Calculated properties

Calculations on Cu$_{3}$RbSSe [#156] with DFT-PBEsol yield an atomic volume of 25.2 Å³/atom.
With DFT (LDA), we obtain for Ag$_{3}$Cu$_{2}$PdSn$_{2}$ [#38] an atomic volume of 15.9 Å³/atom.
Calculations on titanium diantimonide [#129] with DFT (r2SCAN) yield an atomic volume of 22.5 Å³/atom. In the lab, TiSb2 (I4/mcm) shows a volume of 21.42 Å³/atom (293 K, diffraction).
Calculations on GdOSi [#12] (uniaxially strained by +1% along [11$\bar{2}$0]) with DFT (r2SCAN) yield an atomic volume of 17.9 Å³/atom.
Calculations on AuGe [#194] with hybrid DFT (HSE06) yield an atomic volume of 19.6 Å³/atom.
With MS1, we obtain for CdLi$_{2}$Se$_{3}$SiTe [#8] an atomic volume of 25.6 Å³/atom.
Calculations on Au$_{2}$Hf$_{2}$PdPt$_{3}$ [#21] with vdW-DF2 yield an atomic volume of 18.5 Å³/atom.
Calculations on Ni$_{2}$Ti [#63] with DFT-PBEsol yield an atomic volume of 11.9 Å³/atom.
Calculations on hafnium oxide [#29] with DFT (r2SCAN) yield an atomic volume of 11.1 Å³/atom. Experiment gives HfO2 (P21/c) a volume of 11.53 Å³/atom (diffraction).
With hybrid DFT (HSE06), we obtain for CaNPZn [#129] an atomic volume of 15.8 Å³/atom.
Calculations on GaInO$_{3}$ [#161] ((0001) in-plane biaxial strain of +0.75%) with DFT-PBEsol yield an atomic volume of 11.1 Å³/atom. In the lab, unstrained GaInO3 (P63/mmc) shows a volume of 11.42 Å³/atom (diffraction).
With DFT (r2SCAN), we obtain for SrAgAsO4 [Cmcm] an atomic volume of 15.2 Å³/atom.
With PET-OMat-S (machine-learned potential), we obtain for BaGa$_{2}$In$_{2}$ [#139] an atomic volume of 26.9 Å³/atom.
With DFT (r2SCAN), we obtain for HfS2 [Pca21] an atomic volume of 19.8 Å³/atom.
Calculations on BCdCl$_{2}$O$_{3}$RbZn [#146] with MACE-MPA-0 (machine-learned potential) yield an atomic volume of 24.0 Å³/atom.
With DFT (LDA), we obtain for Ir$_{2}$TiY [#123] an atomic volume of 16.4 Å³/atom.